First-principles data

DFT-PBEsol predicts that Au7Cu2In2 intermetallic (space group No. 71) (+3% biaxial strain parallel to (001)) has a mean density of states in a window of roughly ±0.4 eV centred on EF of 0.319 states/eV per atom, a strain-induced change in total energy of 11.81 meV atom⁻¹ and an average in-plane stress (σxx + σyy)/2 (tensile > 0) of 3.122 GPa. DFT (LDA) predicts that RuIr2Co intermetallic (space group No. 47) (spiral magnetic structure, 120° turn angle) has a mean density of states in a window of roughly ±0.4 eV centred on EF of 1.183 states/eV per atom and a largest on-site spin moment of 0.013 Bohr magnetons. DFT (LDA) predicts that Ta3WAs4 (space group Pm) has a mean density of states in a window of roughly ±0.4 eV centred on EF of 0.399 states/eV per atom. rev-vdW-DF2 predicts that Ni3PdTi2HfP4 (space group No. 6) (8 GPa) has a mean density of states in a window of roughly ±0.4 eV centred on EF of 0.360 states/eV per atom. DFT-PBEsol gives the tantalum tungsten silicide Ta5WSi8 (space group No. 38) a mean density of states in a window of roughly ±0.4 eV centred on EF of 0.396 states/eV per atom. As measured, La3Ni2O7 (Cmcm) has an ordered moment of 0.66 μB (powder, for Ni, 4 K, muon spin rotation). r2SCAN+rVV10 predicts that La3Ni2O7 (space group I4/mmm) has a mean density of states in a window of roughly ±0.4 eV centred on EF of 0.097 states/eV per atom, a degree of spin polarisation around EF of 97.13 % and a largest on-site spin moment of 1.338 Bohr magnetons. DFT (LDA) gives H4FeO2Br2 (space group No. 12) (moments aligned ↑↑↓↓) a mean density of states in a window of roughly ±0.4 eV centred on EF of 0.346 states/eV per atom, a largest on-site spin moment of 3.482 Bohr magnetons and a total energy with respect to the ferromagnetically initialised state of -3.064 meV per Fe atom. revTPSS gives the tantalum tungsten nitride TaWN2 (space group No. 164) a mean density of states in a window of roughly ±0.4 eV centred on EF of 0.361 states/eV per atom. rVV10 gives Mg3CdHf4Au6 intermetallic (space group No. 6) (remark: doubtful: the average over energy may be far from the value at the Fermi level itself, and can even change the other way) a mean density of states in a window of roughly ±0.4 eV centred on EF of 0.647 states/eV per atom. WC gives CrPt12 intermetallic (space group No. 204) (remark: not the ground state) a mean density of states in a window of roughly ±0.4 eV centred on EF of 1.330 states/eV per atom, a degree of spin polarisation around EF of 17.90 % and a largest on-site spin moment of 1.287 Bohr magnetons. DFT (LDA) gives the titanium indium carbide Ti8InC4 (space group No. 87) a mean density of states in a window of roughly ±0.4 eV centred on EF of 0.631 states/eV per atom. DFT (r2SCAN) predicts that ZrTeSe (space group No. 1) (P1-ordered, unlike-pair fraction 58%) has a mean density of states in a window of roughly ±0.4 eV centred on EF of 0.237 states/eV per atom. WC predicts that Sc4Ru3Pd intermetallic (space group No. 123) has a mean density of states in a window of roughly ±0.4 eV centred on EF of 0.638 states/eV per atom. DFT (LDA) gives Sc8AsPBi6 (space group No. 71) (-1% biaxial strain parallel to (100)) a mean density of states in a window of roughly ±0.4 eV centred on EF of 0.273 states/eV per atom. revTPSS predicts that the molybdenum cobalt silicide MoCoSi (space group No. 62) has a mean density of states in a window of roughly ±0.4 eV centred on EF of 0.812 states/eV per atom. hybrid DFT (HSE06) predicts that SrCa5Pt3Li3 intermetallic (space group No. 8) (2 GPa) (remark: doubtful: the average over energy may be far from the value at the Fermi level itself, and can even change the other way) has a mean density of states in a window of roughly ±0.4 eV centred on EF of 0.454 states/eV per atom. DFT (r2SCAN) gives the lead tantalum oxide PbTa7O9 (space group No. 123) a mean density of states in a window of roughly ±0.4 eV centred on EF of 0.208 states/eV per atom, a VRH shear modulus G of 129.5 GPa, an aggregate Young's modulus Y (VRH) of 328.5 GPa, an elastic tensor component C11 of 537.6 GPa, an elastic tensor component C12 of 112.2 GPa and an elastic tensor component C13 of 116.5 GPa. optB88-vdW predicts that Nb3TiSi2Sn2 (space group P-6m2) has a mean density of states in a window of roughly ±0.4 eV centred on EF of 0.539 states/eV per atom. mBEEF gives the niobium tungsten chromium nitride Nb4WCr3N4 (space group No. 38) (under uniaxial strain of +1% in the [100] direction) a mean density of states in a window of roughly ±0.4 eV centred on EF of 0.357 states/eV per atom. DFT (r2SCAN) gives the magnesium rhodium aluminum silicide Mg4Rh8Al3Si (space group No. 221) (remark: doubtful) a mean density of states in a window of roughly ±0.4 eV centred on EF of 0.247 states/eV per atom. DFT (LDA) gives Ag10AlCd intermetallic (space group No. 12) (-2.25% biaxial strain parallel to (010)) a mean density of states in a window of roughly ±0.4 eV centred on EF of 0.282 states/eV per atom. rev-vdW-DF2 predicts that Pd6Au5In intermetallic (space group No. 10) (with the lattice vectors of Pd6Au5Ag) has a mean density of states in a window of roughly ±0.4 eV centred on EF of 0.576 states/eV per atom. DFT-PBEsol gives Ni8Y2SiGe (space group No. 71) (-1% biaxial strain parallel to (001)) a mean density of states in a window of roughly ±0.4 eV centred on EF of 0.645 states/eV per atom, a strain-induced change in total energy of 2.597 meV atom⁻¹ and an average in-plane stress (σxx + σyy)/2 (tensile > 0) of -3.195 GPa. DFT (r2SCAN) gives the titanium tungsten chromium nitride TiW2CrN4 (space group No. 156) (P3m1-ordered, unlike-pair fraction 14%) a mean density of states in a window of roughly ±0.4 eV centred on EF of 0.522 states/eV per atom and a relative energy taking the P3m1 atomic ordering with 9% unlike-species pairs as zero of -42.29 meV atom⁻¹. mBEEF gives Ti8AgAuGa6 intermetallic (space group No. 139) a mean density of states in a window of roughly ±0.4 eV centred on EF of 0.754 states/eV per atom. r2SCAN+rVV10 predicts that TaCoIrAl5 intermetallic (space group No. 1) has a mean density of states in a window of roughly ±0.4 eV centred on EF of 0.434 states/eV per atom and a relative energy vs. Pmm2 ordering of 29.74 meV atom⁻¹. HSE06+D3(BJ) gives C20H16Br4InS8Se8 (space group No. 2) a mean density of states in a window of roughly ±0.4 eV centred on EF of 0.057 states/eV per atom. DFT-PBEsol gives AlGa6N3Sb4 (space group No. 160) a mean density of states in a window of roughly ±0.4 eV centred on EF of 0.270 states/eV per atom. PBEsol+U+SOC gives Mg2GdNi9 intermetallic (space group No. 166) a mean density of states in a window of roughly ±0.4 eV centred on EF of 1.078 states/eV per atom, a largest on-site spin moment of 6.845 Bohr magnetons and a magnitude of the largest atomic orbital magnetic moment of 0.014 Bohr magnetons. LAK predicts that CoNiAl12 intermetallic (space group No. 2) (under uniaxial strain of -1.2% in the [001] direction) has a mean density of states in a window of roughly ±0.4 eV centred on EF of 0.382 states/eV per atom. DFT-PBEsol predicts that TaV2Rh3Ni6 intermetallic (space group No. 12) (+4.5% equibiaxial strain in (100), other strain components zero) has a mean density of states in a window of roughly ±0.4 eV centred on EF of 1.069 states/eV per atom, a strain-induced change in total energy of 81.21 meV atom⁻¹ and an average in-plane stress (σxx + σyy)/2 (tensile > 0) of 21.31 GPa. DFT-PBEsol gives BaSnCuSe3 (space group P21/m) (+2% biaxial strain in the (010) plane) a mean density of states in a window of roughly ±0.4 eV centred on EF of 0.465 states/eV per atom, a strain-induced change in total energy of 3.765 meV atom⁻¹ and an average in-plane stress (σxx + σyy)/2 (tensile > 0) of 1.040 GPa.